r2SCAN gives a sheet of SnCdS2 (using the SnCdSe2 cell parameters) a CBM effective mass of 0.39 m_e.
PBEsol predicts that ordered Sc0.75Ga0.25N (R-3m, rhombohedral) (uniaxial strain ε = +2.25% along [11-20]) has a cell parameter along the c axis of 60.33 Å, a crystal density of 4.974 g/cc, a mean nearest-neighbour (NN) spacing of 2.167 Å, a shortest center-to-vertex distance in the Sc coordination polyhedron of 2.193 Å, a distance from scandium to the furthest atom in its first coordination sphere of 2.252 Å and a mean transverse strain ε_trans of -0.501 %.
In the lab, CuSe (P63/mmc) shows a formation enthalpy of -39.6 kJ/mol (at 298 K, by calorimetry). r2SCAN+D3(BJ) predicts that klockmannite CuSe (P63/mmc) has a formation energy of -0.16 eV atom⁻¹.
PBE predicts that Fe2PtNi9 (P4/mmm, tetragonal) has a density of states within about 0.4 eV of the Fermi energy of 1.092 states/eV per atom, a spin polarization near E_F of -54.32 % and a maximum atom-resolved spin moment of 2.893 μB.
PBE predicts that Sc4Mn2In5 (Ibam, orthorhombic) has a magnetic moment per atom of 0.47 μB/atom.
SCAN predicts that Mg4HfSiO8 (F-43m, cubic) has a reciprocal of the direction-averaged inverse hole effective mass of 2.669 m_e.
Experimentally, InAs (F-43m) has a Poisson's ratio of 0.28 (polycrystal), a Knoop hardness of 4.22 GPa, a longitudinal speed of sound of 4.35 km/s and a transverse speed of sound of 2.35 km/s. Experimentally, InAs (sphalerite, F-43m) has a Debye temperature of 249 K (0 K). PBEsol predicts that wurtzite indium arsenide (P63mc, hexagonal) (remark: doubtful) has a second-order elastic constant C44 of 20.96 GPa, a polycrystalline Poisson's ratio ν (Hill average) of 0.311, a Vickers hardness (empirical model) of 3.690 GPa, a polycrystalline longitudinal elastic wave velocity v_l of 3.988 km s⁻¹, an aggregate shear-wave velocity V_S of 2.087 km s⁻¹ and a θ_D from elastic constants of 228.7 K.
PBE predicts that GeHfO3 (Pm-3m, cubic) has a crystal density of 7.224 g/cc, a mean nearest-neighbour (NN) spacing of 2.218 Å, a unit cell dimension a of 4.097 Å and an avg. NN distance at the Hf site (6 neighbors) of 2.048 Å.
rSCAN gives TaWCr2P4 (Amm2, orthorhombic) (pressure: 3 GPa) a density of states within about 0.2 eV of the Fermi energy of 0.382 states/eV per atom.
PBE gives SnC (R3m) (remark: without LO-TO splitting) a highest Γ-point phonon frequency of 629 1/cm.
r2SCAN gives Al2PBi (P3m1, trigonal) an average volume per atom of 26.0 Å³/atom.
PET-OMat-S (machine-learned potential) gives W2MoO9 (Cmmm, orthorhombic) ((010) biaxial strain, ε_∥ = +3%, ε_⊥ = 0) a strain-induced change in total energy of 37.57 meV/atom and a half-trace of the in-plane stress tensor (compression negative) of 12.05 GPa.